PET-MAD-S 1.6+D3(BJ) (machine-learned potential) gives K2S2O5 (P2_1/m) (-2.25% (001) biaxial strain, out-of-plane dimension fixed) an elastic strain energy of 4.429 meV per atom and a mean in-plane normal stress in the tension-positive convention of -1.992 GPa.
MACE-MPA-0 (machine-learned potential) gives SrLa (P4/nmm) a bulk modulus B of 21 GPa.
AM05 gives Fe7Ga (I4/mmm) ((110)-plane biaxial strain: +1.5%) a magnetic moment of 2.07 μB/atom.
PET-OMat-S (machine-learned potential) predicts that Cs2ZnSnTe4 (I-42m) has an E_f of -0.67 eV atom⁻¹.
r²SCAN predicts that RePt8 (I4/mmm) has an average volume per atom of 15.2 A^3/atom.
PBEsol gives PbHfO3 (Ima2) a length of lattice vector a of 5.511 Å, a lattice parameter b of 9.810 Å, a cell parameter along the c axis of 5.517 Å, a mass density of 9.658 g/cm³, a mean nearest-neighbour distance of 2.116 Å and an average bond length from Hf to its 6 closest atoms of 2.083 Å.
AM05 predicts that Ag3O2 (R-3m) has an average volume per atom of 15.9 A^3/atom.
PBEsol predicts that Ga6P2As3Sb (Pmm2) has an E_f of -0.29 eV atom⁻¹.
r²SCAN gives Ti2SnN (R3m) a (ρλ)_ab of 9.613 10⁻¹⁶ Ω m².
PBEsol gives La4As3Sb (Cmmm) a bulk modulus B of 67 GPa.
r²SCAN predicts that CdZn3S3Te (P3m1) (at 0.5 GPa) has a computed VBM–CBM gap of 0.68 eV.
r²SCAN predicts that YInO3 (Pna2_1) has a computed VBM–CBM gap of 3.38 eV. In the lab, YInO3 (P63cm) shows a band gap of 3.8 eV (powder, diffuse reflectance edge).
PBEsol+D3 predicts that Al2PSb (P3m1) has an average volume per atom of 24.2 A^3/atom.
vdW-DF3-opt2 predicts that Ga4PAsSb2 (Pmm2) (-0.75% axial strain in the [010] direction) has a lowest zone-center optical phonon frequency (negative if imaginary) of 52.95 cm⁻¹.
PET-OMat-S (machine-learned potential) predicts that BaPdH2 (R-3m) has an E_f of -0.49 eV atom⁻¹.
HISS gives TiSiC2 (R3m) (+2% biaxial strain in the (0001) plane, other dimensions held) a computed VBM–CBM gap of 2.10 eV.
PET-OMat-S (machine-learned potential) predicts that Ba2TiS2Te2 (I4/mmm) has a stiffness matrix element C44 of 8.88 GPa, a Poisson's ratio (Hill) of 0.305, a longitudinal sound velocity vl (polycrystalline) of 3.602 km s⁻¹, an isotropic aggregate VS of 1.908 km s⁻¹ and a ΘD (elastic) of 204.2 K.
r²SCAN predicts that CsRbBr2F2 (I4mm) (P = 1 GPa) has a length of lattice vector a of 4.104 Å, a cell parameter along the c axis of 19.74 Å, a mass density of 4.158 g/cm³, a mean nearest-neighbour distance of 2.558 Å, a shortest Br–neighbor distance in the first coordination shell of 2.350 Å and a maximum first-shell bond length around bromine of 2.649 Å.
PBEsol gives Ba2OsO6 (P-3m1) (remark: doubtful: two programs disagree under PBEsol) a ⟨ε∞⟩ of 6.324 and an orientationally averaged refractive index in the long-wavelength limit of 2.515.
OFR2 gives Ti6Nb3NiPd2 (Cmmm) an E_f of -0.27 eV atom⁻¹.
LDA predicts that GaAsO3 (R3m) has a lowest zone-center optical phonon frequency (negative if imaginary) of 196.9 cm⁻¹, a ⟨ε∞⟩ of 4.210, an orientationally averaged refractive index in the long-wavelength limit of 2.052 and an extraordinary minus ordinary refractive index of -0.065.
HSE06 gives Hg2Pb2SSeTe2 (Cmm2) a computed direct band gap of 1.556 eV.
PBEsol+SOC gives Ni7Au (Fm-3m) a magnetic moment of 0.49 μB/atom.
LDA gives chalcostibite CuSbS2 (Pnma) an E_f of -0.37 eV atom⁻¹. Experimentally, CuSbS2 (Pnma) has a formation enthalpy of -126.9 kJ/mol (powder, 298 K, EMF with a Cu+ solid electrolyte).